First-principles data

compound	space group	system	experiment	theory	remark	result
2H-niobium disulfide	-	Ge_S center, sublattice concentration 1/16	-	LDA	-	near-Fermi-level density of states (DOS, window half-width ≈ 0.4 eV) 0.569 states/eV per atom
Y7Pd2Se2	Imm2, orthorhombic	(010) face, 7.6 Å thick film	-	PBEsol	-	work function 3.7 eV
Mg2Au4AgAl	R-3m, rhombohedral	Mg_Al^{×} center, 32-atom supercell	-	PBEsol	-	near-Fermi-level density of states (DOS, window half-width ≈ 0.4 eV) 0.256 states/eV per atom
Sc5TeSe5	P-1, triclinic	V_Se^{×} center (site 2 of 3), supercell size: 33 atoms, reference: pure elements	-	OFR2	doubtful: it includes the strain energy of another functional's geometry	formation enthalpy 4.1 eV
InGa5AlAs7	R3m, rhombohedral	V_Ga^{×} center (site 1 of 5), 42-atom supercell	-	vdW-DF-cx	doubtful: the moment doesn't fit the electron count, so bands are partly filled on this k-mesh	total magnetic moment per cell 0.861 μ_B; maximum spin magnetic moment on a single atom 0.116 μ_B
PtNi2Al3	P4/mmm, tetragonal	Ga_Al center (14-fold site), sublattice concentration 1/12	-	PBEsol	-	near-Fermi-level density of states (DOS, window half-width ≈ 0.4 eV) 0.405 states/eV per atom
CuCdAlS3	Cm, monoclinic	V_S^{×} center (next to 2 Al, 1 Cd and 1 Cu), 36-atom supercell	-	r²SCAN	-	mean outward relaxation of the nearest neighbours around the defect -0.133 angstrom; max. displacement of host atoms 0.947 angstrom
CaMg5Sn6	C2/m, monoclinic	-	-	PBEsol	-	lowest ω_opt(Γ) (< 0 if imaginary) 37.19 cm⁻¹
SrHg2In2	I4/mmm, tetragonal	(100) face, 4.6 Å thick film	-	SCAN+rVV10	doubtful: it includes the strain energy of another functional's geometry	surface energy σ 0.7 J m⁻²
Ba3Au4Al4	I-42m, tetragonal	Al_i^{×} center, 33-atom supercell	-	PBEsol	-	near-Fermi-level density of states (DOS, window half-width ≈ 0.4 eV) 0.555 states/eV per atom
VAl5	P6322, hexagonal	-	-	LDA	-	net spin moment 0.1 μB per atom
MnNiN2	I-42d	-	-	r2SCAN+rVV10	-	near-Fermi-level density of states (DOS, window half-width ≈ 0.2 eV) 0.711 states/eV per atom
Mg2SnGeN4	Pc, monoclinic	-	-	r²SCAN	-	orientationally averaged effective hole mass (harmonic average) 0.563 m_0; energy relative to the composition-weighted average of MgGeN2 and MgSnN2 in their Pna21 forms 6.115 meV atom⁻¹
TaMoSe4	Pmma, orthorhombic	2D sheet, 3-layer	-	HSE06+D3(BJ)	-	near-Fermi-level density of states (DOS, window half-width ≈ 0.2 eV) 0.394 states/eV per atom
trinickel boride	Cmcm, orthorhombic	Co_Ni center (14-fold site), sublattice concentration 1/18	-	LDA	-	near-Fermi-level density of states (DOS, window half-width ≈ 0.4 eV) 0.939 states/eV per atom; total magnetic moment per cell 0.000 μ_B; maximum spin magnetic moment on a single atom 0.000 μ_B
Cd4ZnS4Se	R3m, rhombohedral	-	-	PET-MAD-S 1.6 (machine-learned potential)	-	single-crystal elastic constant C44 14.39 GPa; ν_VRH 0.370; polycrystalline longitudinal sound velocity 4.139 km/s; aggregate shear-wave velocity V_S 1.881 km/s; Θ_D (elastic) 216.5 K
ScSe2	P-1, triclinic	2D sheet, 3-layer	-	HISS+SOC	-	ionization energy 6.8 eV
Ga4Al4Te3Se5	P3m1	-	-	MS0	-	calculated maximum bandgap in the neighbourhood of the Fermi energy 0.925 eV; calculated gap between the highest occupied and lowest unoccupied levels 0.925 eV
Pd2CuIn	P3m1	-	-	PBEsol	-	near-Fermi-level density of states (DOS, window half-width ≈ 0.2 eV) 0.483 states/eV per atom; average Fermi velocity 5.401 10⁵ m/s; G_H 39.96 GPa; VRH Young's modulus 109.4 GPa; single-crystal elastic constant C11 169.5 GPa; single-crystal elastic constant C12 116.5 GPa
CdZnS2	Pmm2, orthorhombic	V_Cd^{×} center (site 2 of 2), supercell size: 24 atoms, reference: pure elements	-	r²SCAN	-	formation enthalpy 4.3 eV
La10In3Sb3	P-62m, hexagonal	In_i^{×} center, supercell size: 32 atoms, reference: pure elements	-	r²SCAN	-	formation enthalpy -1.0 eV
LuY2Fe9	R-3m, rhombohedral	-	-	PBEsol	-	near-Fermi-level density of states (DOS, window half-width ≈ 0.4 eV) 1.051 states/eV per atom; spin polarization near E_F -11.72 %; maximum spin magnetic moment on a single atom 1.873 μ_B
Sr2CdTeO6	C2/m, monoclinic	V_O^{×} center (4-fold site), 30-atom supercell	undoped Sr2CdTeO6 (P21/c): band gap 3.8 eV (powder, diffuse reflectance)	MVS	-	calculated maximum bandgap in the neighbourhood of the Fermi energy 2.417 eV; calculated gap between the highest occupied and lowest unoccupied levels 2.417 eV
NaLiMnS2	P1, triclinic	Li_Na^{×} center, 30-atom supercell	-	PBEsol+U	-	total magnetic moment per cell 0.000 μ_B; maximum spin magnetic moment on a single atom 4.476 μ_B